formula  space group  system  method  remark  result  observed
fluorite-type mercury difluoride  -  -  MS2  -  cell volume per atom 14.3 Å³ per atom  volume 14.17 Å³/atom (diffraction)
cubic boron monoarsenide  -  -  DFT (PBEsol)  -  E_form -0.03 eV per atom  -
Rh (elemental rhodium)  No. 225  -  DFT (LDA)  -  stiffness matrix element C44 221.0 GPa; Poisson's ratio (Voigt–Reuss–Hill average) 0.260; polycrystalline longitudinal elastic wave velocity vl 6.607 km s⁻¹; transverse wave speed cT in a polycrystalline solid 3.763 km s⁻¹; Debye temperature derived from elastic moduli 526.6 K  C44 184 GPa (fcc, 300 K), Poisson's ratio 0.26 (fcc), longitudinal speed of sound 6190 m/s, transverse speed of sound 3.47 km/s, Debye temperature 480 K (fcc)
zircon-type yttrium(III) phosphate  -  -  DFT (PBEsol)  -  modulus of rigidity (Hill average) 63.94 GPa; polycrystalline Young's modulus (Hill) 167.5 GPa; stiffness matrix element C11 271.3 GPa; stiffness matrix element C12 31.28 GPa; stiffness matrix element C13 97.68 GPa; stiffness matrix element C33 364.2 GPa  -
wurtzite boron monophosphide  -  -  GW (G₀W₀@LDA)  -  calculated bandgap 1.81 eV  BP (adamantine, F-43m): band gap 2.0 eV (300 K)
Al2 Ge2 La1  No. 164  -1% axial strain in the [0001] direction  DFT (r2SCAN)  -  density of electronic states g(E) within roughly 0.2 eV on either side of the Fermi level 0.341 states/eV per atom; Drude plasma energy ħω_p averaged over directions 4.410 eV; free-carrier plasma energy in the ab plane 5.249 eV; c-axis Drude plasma frequency 1.803 eV; orientationally averaged ρλ figure of merit 18.58 10⁻¹⁶ Ω m²; bulk resistivity × MFP, basal plane 13.44 10⁻¹⁶ Ω m²  -
rock-salt LaS  Fm-3m  -  DFT (PBE)  -  E_form -2.16 eV per atom  formation enthalpy -456 kJ/mol (298 K)
Al1 C1 Ti3  No. 221  -2.25% biaxial strain parallel to (001), zero out-of-plane strain  PET-OMAD-S (machine-learned potential)  -  strain energy per atom 17.96 meV per atom; average in-plane stress (tensile positive) -9.448 GPa  -
AlB2-type TaB2  P6/mmm  -  DFT (r2SCAN)  -  cell volume per atom 9.1 Å³ per atom  volume 8.93 Å³/atom (diffraction)
Rh3 Ru1  No. 221  -  DFT (r2SCAN)  -  E_form 0.04 eV per atom  -
Al4 Cu1 Ru1  No. 97  -  PET-OMAD-S (machine-learned potential)  doubtful: the cell is unstable against strain in DFT  bulk modulus K 98 GPa  -
W2 Zr1  No. 227  -0.5% isotropic strain within the (110) plane  MACE-MPA-0 (machine-learned potential)  -  cell volume per atom 18.7 Å³ per atom  unstrained W2 Zr1 (Fd-3m): volume 18.36 Å³/atom (diffraction)
tetragonal rutile tin(IV) oxide  -  -  PBEsol on HSE06 bands + SOC  -  one-third of the trace of the electron mobility tensor at 300 K 338.5 cm2/V·s; ab-plane electron mobility μe at T = 300 K 290.0 cm2/V·s; μn (∥ c, T = 300 K) 435.6 cm2/V·s; electron mobility (strain-plane average, 300 K) 290.0 cm2/V·s; out-of-plane electron mobility at 300 K under in-plane strain 435.6 cm2/V·s  electron mobility 240 cm²/(V s) (rutile, highest reported, undoped), electron mobility 250 cm²/(V s) (rutile), electron mobility 255 cm²/(V s) (cassiterite, lattice mobility)
K2 Pt1  No. 225  -  DFT (PBEsol)  -  crystallographic density Dx 4.327 g/cm³; average nearest-neighbor distance ⟨dNN⟩ 3.241 Å; lattice parameter along the a axis 7.486 Å; ⟨dNN⟩ (Pt site, 8-fold coordination) 3.241 Å  -
beta-NiZn  No. 221  -  DFT (r2SCAN)  -  E_form -0.24 eV per atom  -
Co1 Ni1 W2  No. 47  -  DFT (PBEsol)  -  lattice parameter along the a axis 2.635 Å; b lattice parameter 3.696 Å; c-axis length 5.268 Å; crystallographic density Dx 15.71 g/cm³; average nearest-neighbor distance ⟨dNN⟩ 2.615 Å  -
MgAl  Fd-3m  -  DFT (PBEsol)  without LO-TO splitting  highest Γ-point phonon frequency 267 cm-1  -
Mg1 Pb2 S2 Se1  No. 139  -  DFT (r2SCAN)  -  cell volume per atom 24.9 Å³ per atom  -
zinc-blende GaP  F-43m  at 0.5 GPa  DFT (PBEsol)  -  direction-averaged hole mass mh (harmonic mean) 0.209 m_e  GaP (zincblende, F-43m) at ambient pressure: hole mass 0.5 m_e (300 K)
Zr2CN  P-3m1  -  PET-OMat-S (machine-learned potential)  -  E_form -1.25 eV per atom  -
Na1 O2 Tl1  No. 166  at a pressure of 1.5 GPa  PBE0@PBE  -  calculated bandgap 2.49 eV  -
rock salt scandium monophosphide  -  -  DFT (PBEsol)  -  density of electronic states g(E) within roughly 0.2 eV on either side of the Fermi level 0.133 states/eV per atom; modulus of rigidity (Hill average) 65.90 GPa; polycrystalline Young's modulus (Hill) 163.3 GPa; stiffness matrix element C11 241.2 GPa; stiffness matrix element C12 35.89 GPa; stiffness matrix element C44 48.60 GPa  -
Nb2CP  P63/mmc  -  PBE+SOC  -  calculated bandgap 0.00 eV  -
cubic antiperovskite Ca3NBi  -  -  DFT (PBEsol)  -  cell volume per atom 22.8 Å³ per atom  volume 23.36 Å³/atom (diffraction)
Co6 Nb1 Ti1  No. 187  -  DFT (PBEsol)  -  bulk resistivity at room temperature 17.6 μΩ cm  -
B2 TiRu  Pm-3m  +1% biaxial strain in the (110) plane  PET-OMat-S (machine-learned potential)  without LO-TO splitting  highest Γ-point phonon frequency 212 cm-1  -
ZrMoNb2N4  P-6m2  -  DFT (r2SCAN)  -  cell volume per atom 10.8 Å³ per atom  -
C1 Hf1 Ti1  No. 160  -  DFT (PBEsol)  -  stiffness matrix element C13 72.64 GPa; stiffness matrix element C33 231.1 GPa; stiffness matrix element C44 58.18 GPa; Drude plasma energy ħω_p averaged over directions 3.741 eV; free-carrier plasma energy in the ab plane 4.015 eV; c-axis Drude plasma frequency 3.124 eV  -
TiRhAl2  P-6m2  -  DFT (r2SCAN)  -  cell volume per atom 15.2 Å³ per atom  -
cubic aluminium arsenide  -  -  WC  -  me* 0.31 m_e  electron mass 0.35 m_e (density-of-states, approximate)
alpha′-Ag3In  No. 221  at a pressure of 7.5 GPa  PET-OMAD-S (machine-learned potential)  -  modulus of rigidity (Hill average) 30.47 GPa; polycrystalline Young's modulus (Hill) 85.19 GPa; stiffness matrix element C11 157.9 GPa; stiffness matrix element C12 129.5 GPa; stiffness matrix element C44 50.44 GPa; Poisson's ratio (Voigt–Reuss–Hill average) 0.398  Ag3In (alloy, P63/mmc) at ambient pressure: Young's modulus 82.3 GPa (303 K, nanoindentation)
K2NaInF6  Fm-3m  -  DFT (PBEsol)  -  Poisson's ratio (Voigt–Reuss–Hill average) 0.276; polycrystalline longitudinal elastic wave velocity vl 4.576 km s⁻¹; transverse wave speed cT in a polycrystalline solid 2.547 km s⁻¹; Debye temperature derived from elastic moduli 336.8 K  -